- ZrMoTe$_4$ (Pmn2$_1$): r2SCAN+rVV10 density of states N(E) averaged over approximately E$_F$ ± 0.4 eV 0.503 states/eV per atom
- BiInGa2O6 (R3): PBE hole effective mass (harmonic mean over directions) 2.182 m_e
- NiCu$_2$Hg (P4/mmm): PET-OMat-S (machine-learned potential) VRH shear modulus G 44.34 GPa, isotropic Young's modulus in the Voigt–Reuss–Hill (VRH) scheme 119.7 GPa, elastic stiffness coefficient c$_{11}$ 168.5 GPa, elastic stiffness coefficient c$_{12}$ 123.3 GPa, elastic stiffness coefficient c$_{13}$ 111.2 GPa, elastic stiffness coefficient c$_{33}$ 171.6 GPa
- NiAl (Amm2), starting from the Pm structure: PET-OMat-S (machine-learned potential) average volume per atom 12.4 Å^3/atom; vs observed: NiAl (Pm-3m): volume 11.96 Å³/atom (diffraction)
- NbN (I4$_1$md): r2SCAN VRH shear modulus G 244.8 GPa, isotropic Young's modulus in the Voigt–Reuss–Hill (VRH) scheme 589.3 GPa, elastic stiffness coefficient c$_{11}$ 726.1 GPa, elastic stiffness coefficient c$_{12}$ 151.5 GPa, elastic stiffness coefficient c$_{13}$ 146.1 GPa; vs observed: NbN (hexagonal epsilon-NbN, P63/mmc): shear modulus 200.5 GPa (ceramic, 300 K, ultrasonic interferometry); NbN (ε, hexagonal, P63/mmc): Young's modulus 480 GPa
- Ge$_5$C$_3$ (P$\bar{4}$3m), uniaxial strain ∥ [001]: +2%, transverse dimensions constant: PBE strain energy 3.519 meV/atom, σ (uniaxial, tension positive) 4.279 GPa
- CaF$_2$ (Fm$\bar{3}$m): PW91 wavenumber of the lowest-lying optical phonon at the Brillouin zone centre (negative if imaginary) 234.8 cm⁻¹
- Au (Fm-3m): r2SCAN average volume per atom 17.6 Å^3/atom; vs observed: volume 16.88 Å³/atom (293 K, diffraction)
- ordered W$_{0.5}$Mo$_{0.5}$S$_{0.5}$Se$_{1.5}$ (P3m1): rSCAN calculated minimum direct band gap 1.570 eV
- La$_5$YO$_9$ (P3m1), under +4.5% shear between [0001] and [1$\bar{1}$00]: PBE strain energy 6.128 meV/atom, τ 2.725 GPa
- macedonite (PbTiO$_3$): LDA (remark: doubtful: it includes the strain energy of another functional's geometry) total-energy difference E − E_Pm$\bar{3}$m -15.06 meV/atom
- KRbMn$_2$O$_3$ (R$\bar{3}$m), at 3 gigapascals: r2SCAN magnetic moment per atom 1.39 μB per atom